Computed values

formula	space group	functional	result	expt.
ilmenite-type magnesium metagermanate	R-3	HSE06 hybrid DFT	computed least direct gap 6.15 eV; computed band gap with spin-orbit coupling 6.00 eV; density 4.97 g/cm³; energy above competing phases 14 meV/atom	density 4.97 g/cm³ (ilmenite); MgGeO3 (Pbca): optical gap 5.68 eV (polycrystal, 295 K, diffuse reflectance)
Cs₃K₃Pd₂PtC₆	C2	HSE06 hybrid DFT	computed least direct gap 2.08 eV; computed band gap with spin-orbit coupling 1.93 eV	-
ZnAlON	Pmc2₁	HSE06 hybrid DFT	computed least direct gap 3.86 eV; density 4.59 g/cm³; energy above competing phases 9 meV/atom	-
TiNbVO₆	P2₁	HSE06 hybrid DFT	computed least direct gap 2.27 eV	-
Sb₂TeSe₂	P-3m1	HSE06 hybrid DFT	computed least direct gap 0.89 eV	-
α-oxovanadium(IV) sulfate	-	r2SCAN+U	computed least direct gap 2.32 eV	-
high-temperature lanthanum orthoborate	-	HSE06 hybrid DFT	computed least direct gap 6.54 eV	-
iron pyrite (ferrous disulfide)	-	HSE06 hybrid DFT	computed least direct gap 2.23 eV	-
SrBeSbF	P4/nmm	HSE06 hybrid DFT	computed least direct gap 1.17 eV	-
Bi₂GeS₄	R-3m	HSE06+D3	computed least direct gap 1.04 eV; density 6.35 g/cm³; energy above competing phases 75 meV/atom	-
kesterite CZSiS	I-4	HSE06 hybrid DFT	computed least direct gap 2.98 eV; density 3.95 g/cm³; energy above competing phases -26 meV/atom	Cu2ZnSiS4 (orthorhombic, Pmn21): density 3.964 g/cm³ (calculated from X-ray cell); Cu2ZnSiS4 (wurtz-stannite, Pmn21): smallest direct gap 3.32 eV (300 K)
ordered CdTe₀.₂₅Se₀.₇₅	P-43m	HSE06 hybrid DFT	computed least direct gap 1.40 eV; computed band gap with spin-orbit coupling 1.21 eV	-
Al₄SiTe₄	I-4	HSEsol	computed least direct gap 2.44 eV; computed band gap with spin-orbit coupling 1.87 eV; density 4.17 g/cm³; energy above competing phases -13 meV/atom	-
TlTiTaO₅	Pnma	HSE06+D3	computed least direct gap 4.16 eV; computed band gap with spin-orbit coupling 4.14 eV; density 7.25 g/cm³; energy above competing phases 9 meV/atom	-
ordered WSe₁.₅S₀.₅	P6₃/mmc	HSE06 hybrid DFT	computed least direct gap 1.78 eV	-
AlBO3	P-62c	HSE06 hybrid DFT	computed least direct gap 8.17 eV	-
ScNbO₄ (scandium orthoniobate)	P2₁/c	HSE06 hybrid DFT	computed least direct gap 3.57 eV; density 4.73 g/cm³; energy above competing phases 37 meV/atom	ScNbO4 (monoclinic wolframite-type, P2/c): band gap 4.8 eV (powder, UV-vis diffuse reflectance)
HfTiO4	I41md	PBE0	computed least direct gap 5.00 eV; computed band gap with spin-orbit coupling 4.78 eV; density 7.03 g/cm³; energy above competing phases 57 meV/atom	HfTiO4 (Pbcn): density 7.21 g/cm³; HfTiO4 (orthorhombic, Pbcn): optical gap 3.42 eV (film, annealed, indirect allowed transition, XPS Hf:Ti 0.38:0.62, optical absorption)
alpha-hafnium tungstate	-	HSE06 hybrid DFT	computed least direct gap 5.54 eV	-
BaLaThCu2AuBi4	Cc	r2SCAN meta-GGA	computed least direct gap 0.55 eV	-
RbGeF₃	R3m	r2SCAN meta-GGA	computed least direct gap 4.64 eV	-
Sr₃AgHClF₃	Imm2	r2SCAN meta-GGA	computed least direct gap 1.98 eV	-
Zr3SnO8	Pmmm	HSE06 hybrid DFT	computed least direct gap 4.12 eV; density 5.72 g/cm³; energy above competing phases 44 meV/atom	-
NaF₃	P-3	r2SCAN meta-GGA	computed least direct gap 2.59 eV	-